Calculated properties

With LDA, we obtain for chalcopyrite-type NaPN2 (biaxially strained by -1.6% in the (001) plane) a mean electronic dielectric constant ε∞ of 4.034, a n_avg (long-wavelength limit, mean over directions) of 2.008 and a refractive index difference ne − no of 0.010.
With r2SCAN, we obtain for tetragonal Pd4Se (space group #114) a volume of 15.9 Å3/atom.
With LDA, we obtain for orthorhombic InCuO (space group #67) (remark: doubtful: it includes the strain energy of another functional's geometry) a ΔHf of -0.56 eV per atom.
Calculations on MnSe (space group P63/mmc) (+1.5% biaxial strain in the (10-10) plane) with MACE-MPA-0 (machine-learned potential) yield an E_strained − E_unstrained of 2.639 meV/atom and a mean in-plane normal stress in the tension-positive convention of 1.391 GPa.
With r2SCAN, we obtain for glaserite-type K3NaSe2O8 (-3% strain applied along the [1-100] axis) an E_strained − E_unstrained of 2.605 meV/atom and a σ (uniaxial, tension positive) of -1.795 GPa.
With PBEsol, we obtain for trigonal SnGe6Si (space group #156) (-1.5% strain applied along the [0001] axis) a lattice parameter along the a axis of 4.071 angstrom, a lattice parameter c of 13.14 angstrom, a volumetric mass density of 5.130 g cm⁻³, a mean nearest-neighbour (NN) spacing of 2.455 angstrom, a distance from germanium to the closest atom in its first coordination shell of 2.418 angstrom and a d_max from Ge to its first coordination shell of 2.556 angstrom.
With PBEsol, we obtain for TaMo (space group Cmmm) an isotropic aggregate VS of 2.476 km/s and a Debye temperature ΘD from the average sound velocity of 326.2 K.
Calculations on orthorhombic CaFeOS (space group #36) with CHGNet 0.3.0 (machine-learned potential) (remark: doubtful: it relaxed to a cell whose proportions differ from the given one's by over 8%) yield a Voigt–Reuss–Hill shear modulus of 14.45 GPa, a Hill Young's modulus EH of 40.11 GPa, a Hill-averaged Poisson ratio of 0.388, an isotropic aggregate VP of 4.899 km/s, an isotropic aggregate VS of 2.097 km/s and a Debye temperature ΘD from the average sound velocity of 268.3 K.
With CHGNet 0.3.0+D3(BJ) (machine-learned potential), we obtain for GaAlP2 (space group P3m1) (+0.5% uniaxial strain along [0001]) a volume of 20.2 Å3/atom.
With PBE+U, we obtain for NiTi2P2O10 (space group P21/c) a lattice parameter along the a axis of 7.420 angstrom, a unit-cell parameter b of 7.446 angstrom, a lattice parameter c of 7.424 angstrom and an interaxial angle β in the conventional cell of 119.6 degrees. Experiment gives NiTi2P2O10 (P21/c) a = 7.383, b = 7.323, c = 7.344 Å (powder X-ray diffraction, on the paper's own axes).
With PBEsol, we obtain for LiMnAs (space group P4/nmm) a volume of 16.8 Å3/atom. In experiments on it, the volume is 18.72 Å³/atom (diffraction).
With SevenNet-l3i5 (machine-learned potential), we obtain for rhombohedral LiTaO3 (lithium tantalate) (space group #167) (remark: without LO-TO splitting) a top zone-centre optical mode of 887 cm⁻¹.
With PET-MAD-S 1.6+D3(BJ) (machine-learned potential), we obtain for trigonal GeSSe (space group #156) a ΔHf of -0.26 eV per atom.
With PBEsol, we obtain for monoclinic ZrSnSi2O8 (space group #6) an electron effective mass m* of 0.71 m₀.
Calculations on monoclinic Hf3Si3N8 (space group #5) (keeping the Si3Ge3N8 lattice) with HSE06@PBE yield a calculated electronic band gap of 2.59 eV.
With PET-OMAD-S+D3(BJ) (machine-learned potential), we obtain for zinc-blende lithium bromide a Voigt–Reuss–Hill shear modulus of 5.84 GPa, a Hill Young's modulus EH of 16.17 GPa, a ΔE relative to the B1 phase of 58.43 meV/atom, a Hill-averaged Poisson ratio of 0.384, an isotropic aggregate VP of 3.157 km/s and an isotropic aggregate VS of 1.369 km/s. Experiment gives LiBr (Fm-3m) a Poisson's ratio of 0.256 (298 K, isotropic value quoted from compiled elastic data). Experiment gives LiBr (NaCl structure, Fm-3m) a Young's modulus of 37.67 GPa (polycrystal, 298 K, Voigt-Reuss-Hill average of single-crystal constants, from single-crystal elastic constants). Experiment gives LiBr (rock salt, Fm-3m) a shear modulus of 14.7 GPa (300 K, Hill average of single-crystal elastic constants, ultrasonic pulse), a longitudinal speed of sound of 3.624 km/s (295 K, Hill average of single-crystal elastic constants, ultrasonic pulse) and a transverse speed of sound of 2.059 km/s (300 K, Hill average of single-crystal elastic constants, ultrasonic pulse).
Calculations on monoclinic BAlN2 (space group #8) with PBE yield a volume of 8.2 Å3/atom.
Calculations on W3Mo5 (space group C2) (+2.4% biaxial strain in the (001) plane) with PBEsol yield a calculated electronic band gap of 0.00 eV.
Calculations on Tl3AsO3 (space group R3m) with r2SCAN yield a volume of 21.0 Å3/atom.
Calculations on monoclinic Ge3SiO8 (space group #12) with HSE06@PBE yield a calculated electronic band gap of 4.29 eV.
Calculations on monoclinic HgZn3S3Te (space group #8) (+0.75% strain applied along the [001] axis) with r2SCAN yield an E_strained − E_unstrained of 0.234 meV/atom and a σ (uniaxial, tension positive) of 0.431 GPa.
Calculations on L11 CoPt (under uniaxial strain of -4.5% in the [0001] direction, other dimensions fixed) with PBE yield a N(E) within ~0.2 eV of EF of 1.040 states/eV per atom, an avg. Fermi velocity vF of 3.935 10⁵ m/s, a spin polarisation near the Fermi level of -61.58 % and a maximum atom-resolved spin moment of 1.831 μB. When unstrained CoPt (CuAuI type, P4/mmm) is measured, the ordered moment is 1.6 μB (for Co, atomically ordered).
Calculations on monoclinic Sc4AlGaN6 (space group #12) (biaxially strained by +2.4% in the (001) plane) with PBE yield an electron effective mass m* of 0.38 m₀.
With PBEsol, we obtain for half-Heusler ScPtSb (remark: without LO-TO splitting) a top zone-centre optical mode of 229 cm⁻¹.